DFT results

(112̄0) ScAuIn surface (P6̄m2), 11.6 Å thick film / hybrid DFT (HSE06) (remark: doubtful: it includes the strain energy of another functional's geometry) / γ_surf: 1.23 J/m2
Sn8Ge2S9Se (P1) / DFT (r2SCAN) (remark: doubtful: the k-points may have missed a band edge, or a crossing of bands) / calculated ε(lowest unoccupied) − ε(highest occupied): 0.142 eV
Sr₃Mg₂ (P4/mbm) / MS1 / near-Fermi-level density of states (DOS, window half-width ≈ 0.4 eV): 1.040 states/eV per atom
BaFeCuGa₅ (C2/m) / DFT-PBEsol / formation energy per atom: -0.27 eV/atom
LiAgMn2Zr2S8 (Imm2) / MACE-MPA-0 (machine-learned potential) (remark: not the ground state) / compression modulus: 59 GPa
bcc sodium / hybrid DFT (HSE06) / cell volume per atom: 37.7 Å³ per atom [expt.: volume = 37.71 Å³/atom (5 K, diffraction)]
(1 0 0) Fe₅Co₄ surface (I4/mmm), 8.4 Å thick film / DFT-PBEsol / near-Fermi-level density of states (DOS, window half-width ≈ 0.2 eV): 0.866 states/eV per atom / spin polarisation near the Fermi level: -52.41 % / maximum local spin moment: 2.865 μ_B
antifluorite Rb2O (Fm-3m), (110) surface, 4.7 Å film / TM / ionisation energy: 2.02 eV
MgYPd₅AsP (P4mm) / hybrid DFT (HSE06) / near-Fermi-level density of states (DOS, window half-width ≈ 0.4 eV): 0.184 states/eV per atom
(1 1 0) CuAlGe surface (F4̄3m), 10.1 Å thick film / TM (remark: doubtful: it includes the strain energy of another functional's geometry) / γ_surf: 1.30 J/m2
(0 1 0) Ni₂AuAgSn₄ surface (C2/m), 6.1 Å thick film / hybrid DFT (HSE06) / vacuum work function: 4.23 eV
IrNi5CuAu (Immm) / DFT-PBEsol / cell volume per atom: 11.9 Å³ per atom
GeBi₄Te₇ (P3̄m1), point defect Er_Bi (site 2 of 2), site fraction 1/12 / mBEEF (remark: doubtful: it includes the strain energy of another functional's geometry) / ΔE_sub: -3.51 eV
Bi₃SbS₃Te₃ (Cm), neutral point defect Cuᵢ, 30-atom supercell / rVV10 (remark: doubtful) / net spin magnetisation per cell: 0.369 μ_B / maximum local spin moment: 0.036 μ_B
(101̄0) Ra₂SrPo₃ surface (P3̄m1), 4.4 Å thick film / hybrid DFT (HSE06) / calculated E_gap: 0.63 eV
MoNi₄ (I4/m) / hybrid DFT (HSE06) (remark: doubtful: it includes the strain energy of another functional's geometry) / formation energy per atom: 0.10 eV/atom
Pu₂TaRh₉ (P3̄m1) / WC / calculated E_gap: 0.00 eV
Ca₃Ag₂Zn (P4/mmm) / DFT (r2SCAN) / near-Fermi-level density of states (DOS, window half-width ≈ 0.4 eV): 0.660 states/eV per atom
ZnSiN2 (R3m), neutral Zn interstitial, 28-atom cell, from the pure elements / r²SCAN+D3(BJ) / formation energy: 5.18 eV
SrZn₂GeSi (I4mm) / PET-OMAD-S (machine-learned potential) / cell volume per atom: 19.1 Å³ per atom
Hf₂ZrAlN (Cmc2₁) / DFT-PBEsol / cell volume per atom: 16.6 Å³ per atom
CrIr4, (110) film, about 8 Å thick ({210} on the underlying cubic axes), with Au for the outermost Ir / SCAN+rVV10 (remark: doubtful) / vacuum work function: 5.19 eV
CdAlSbS (R3m) / r²SCAN+SOC / directionally averaged hole effective mass (harmonic mean): 0.205 m_0
Hf₄ZnN₂S (P6̄m2) / vdW-DF3-opt1 / near-Fermi-level density of states (DOS, window half-width ≈ 0.4 eV): 0.311 states/eV per atom